Lu2S3 (P21/m)
functional: LDA
computed electronic band gap: 1.84 eV
lab value: Lu2S3 (R-3c): band gap = 3.2 eV

hexagonal WC (P-6m2), +2.25% shear strain between [0001] and [11-20]
functional: vdW-DF3-opt2
near-Fermi-level density of states (DOS, window half-width ≈ 0.2 eV): 0.150 states/eV per atom
⟨vF⟩: 5.295 10⁵ m/s
strain energy: 5.110 meV atom⁻¹
shear stress: 6.949 GPa

rhombohedral Mg2Cu3Sb (R-3m)
functional: MACE-MPA-0 (machine-learned potential)
c44: 31.90 GPa
Voigt-Reuss-Hill Poisson ratio ν_VRH: 0.318
longitudinal sound velocity vl (polycrystalline): 4.550 km s⁻¹
aggregate shear-wave velocity VS: 2.351 km s⁻¹
Debye temperature (elastic): 305.6 K

trigonal CaCdO2 (P3121)
functional: r²SCAN
mass density: 4.727 g/cm3
average distance from each atom to its closest neighbor: 2.183 Å
length of lattice vector a: 5.741 Å
c: 6.811 Å
average nearest-neighbor distance at the 4-coordinate Ca site: 2.264 Å

Ru3AuAl4 (Pmmm)
functional: r²SCAN
intrinsic resistivity at 300 K: 4.2 uOhm cm

rhombohedral AlSiS (R-3m)
functional: rVV10
remark: doubtful
lattice thermal conductivity in the c direction at 300 K: 3.577 W m-1 K-1

trigonal SrMn2Sb2 (P-3m1), biaxial ε∥ = +2%, (0001) plane
functional: r²SCAN+SOC
remark: not the ground state
near-Fermi-level density of states (DOS, window half-width ≈ 0.2 eV): 0.516 states/eV per atom
largest local magnetic moment (spin contribution): 4.135 Bohr magnetons
magnitude of the largest atomic orbital magnetic moment: 0.019 Bohr magnetons

monoclinic TiSi3Ge4 (Pm)
functional: r²SCAN
near-Fermi-level density of states (DOS, window half-width ≈ 0.2 eV): 0.280 states/eV per atom

rhombohedral NbMo4 (R-3m), with the lattice vectors of VMo4
functional: LDA
computed electronic band gap: 0.00 eV

tetragonal YRhGe3 (I4mm)
functional: GGA-PBEsol
lowest optical-branch frequency at the BZ center (negative for an imaginary mode): 93.63 cm^-1

orthorhombic RuPtO4 (Cmmm), P = 4 GPa
functional: HSE
remark: doubtful: the run may have ended in a false, metastable or unconverged electronic or spin state
near-Fermi-level density of states (DOS, window half-width ≈ 0.2 eV): 0.216 states/eV per atom

trigonal PbGe8Si3 (P3m1)
functional: GGA-PBEsol
bulk modulus B: 66 GPa

In2BP3 (I-4m2)
functional: GGA-PBEsol
c33: 154.9 GPa
c44: 48.64 GPa
Voigt-Reuss-Hill Poisson ratio ν_VRH: 0.297
empirically estimated Vickers hardness: 6.081 GPa
longitudinal sound velocity vl (polycrystalline): 5.503 km s⁻¹
aggregate shear-wave velocity VS: 2.958 km s⁻¹

VZrCN (R3m)
functional: PBEsol+DMFT
largest persistent d-electron local moment in the paramagnet: 0.303 Bohr magnetons
highest instantaneous on-site magnetic moment of the d electrons: 1.792 Bohr magnetons
quasiparticle mass enhancement: 1.325

rhombohedral BeHgMg2Te4 (R3m)
functional: GGA-PBEsol
formation enthalpy: -0.47 eV atom⁻¹

trigonal Ba3FeNb2O9 (P-3m1)
functional: vdW-DF
remark: doubtful: it includes the strain energy of another functional's geometry
formation enthalpy: -3.03 eV atom⁻¹